B2 MnZn was studied in HSE, where its theoretical band gap Eg equals 0.00 eV.

Within HSE, rock-salt GaTe in Fm-3m (-3% uniaxial strain along [111]) is found to have an electronic DOS in a window of about ±0.2 eV centered on the Fermi energy of 0.391 states/eV per atom, a mean Fermi speed of 11.32 10⁵ m/s, an elastic strain energy of -1.295 meV atom⁻¹ and a σ (uniaxial, tension positive) of 0.073 GPa.

cubic MnZrF6 in Fm-3m (-1% biaxial strain in the (001) plane) was studied in r²SCAN, where its volume per atom equals 17.2 Å³ per atom.

O₄SbSc in No. 14 was studied in r²SCAN, where its wavenumber of the lowest-lying optical phonon at the Brillouin zone centre (negative if imaginary) equals 122.3 cm⁻¹, its ε∞ (isotropic average) equals 4.173 and its direction-averaged n(0) equals 2.043.

NaBaLaBr6 in P3 was studied in r²SCAN (remark: without LO-TO splitting), where its highest optical phonon frequency at Γ equals 143 cm⁻¹.

Fe3Ge in Pm-3m was studied in AM05, where its net magnetic moment μ equals 1.56 μB per atom. When Fe3Ge (Pm-3m) is measured, the saturation moment per atom is 1.65 μB (cubic L1_2 (ε1), 0 K).

Within GGA-PBEsol, NiAs-type CuSn in No. 194 (ε_biax = +2% in the (0001) plane, all other strains zero) (remark: without LO-TO splitting) is found to have a highest optical phonon frequency at Γ of 229 cm⁻¹.

Mg4ZnO5 in I4/m was studied in DFT-LDA (remark: doubtful), where its harmonic average of the effective mass of holes over crystal directions equals 2.362 mₑ.

Within SG4, GeO₄Zr in No. 65 ((001)-plane biaxial strain: +0.75%) is found to have a volume per atom of 11.2 Å³ per atom. As measured, unstrained GeO4Zr (I41/a) has a volume of 10.41 Å³/atom (diffraction).

Within vdW-DF, HgLi₂Se in No. 225 (remark: without LO-TO splitting) is found to have a highest optical phonon frequency at Γ of 280 cm⁻¹.

zinc-blende BeS in F-43m (+2% biaxial strain in the (110) plane, other dimensions held) was studied in GW (G0W0@PBEsol), where its theoretical minimum vertical band gap equals 6.680 eV.

GeMgO₃ in No. 155 was studied in HSE, where its theoretical band gap Eg equals 5.05 eV. As measured, GeMgO3 (Pbca) has an optical gap of 5.68 eV (polycrystal, 295 K, diffuse reflectance).

Within r2SCAN+rVV10, Au₃Pd in No. 69 is found to have a volume per atom of 16.5 Å³ per atom.

AuCu₂Zn in No. 123 was studied in PET-OMAD-S (machine-learned potential), where its polycrystalline shear modulus in the Voigt-Reuss-Hill approximation equals 47.04 GPa, its E_VRH equals 127.0 GPa, its elastic modulus C11 equals 185.9 GPa, its elastic modulus C12 equals 119.1 GPa, its elastic modulus C13 equals 121.5 GPa and its elastic modulus C33 equals 173.6 GPa.

CaZnPtGe2 in I-4m2 was studied in PET-OMAD-S (machine-learned potential), where its enthalpy of formation equals -0.59 eV atom⁻¹.

Ge₅SiSn₄ in No. 160 was studied in GGA-PBEsol, where its enthalpy of formation equals 0.08 eV atom⁻¹.

Within GGA-PBEsol, AlCuGa₄Te₈ in No. 111 is found to have a wavenumber of the lowest-lying optical phonon at the Brillouin zone centre (negative if imaginary) of 42.85 cm⁻¹.

Ca₃N₃Ta in No. 63 was studied in PET-OMat-S (machine-learned potential), where its enthalpy of formation equals -1.11 eV atom⁻¹.

Nb6NiGa in Pm-3 was studied in GGA-PBEsol, where its B0 equals 186 GPa.

SSe₇Ti₄ in No. 156 was studied in r2SCAN+rVV10, where its volume per atom equals 21.8 Å³ per atom.

Within vdW-DF3-opt2, AsLa₂Pd₂Sn in No. 187 is found to have an electronic DOS in a window of about ±0.2 eV centered on the Fermi energy of 0.498 states/eV per atom.

PV in No. 109 was studied in DFT-LDA, where its volume per atom equals 12.6 Å³ per atom. In the lab, PV (P63/mmc) shows a volume of 13.62 Å³/atom (diffraction).

AgAl₆IrTi in No. 99 (in the unit cell of TiIrCuAl₆) was studied in HISS, where its theoretical band gap Eg equals 0.00 eV.

MoN₆Nb₂Zr₃ in No. 187 (in the unit cell of HfZr₃Nb₂N₆) was studied in r2SCAN+SOC, where its electronic DOS in a window of about ±0.4 eV centered on the Fermi energy equals 0.475 states/eV per atom.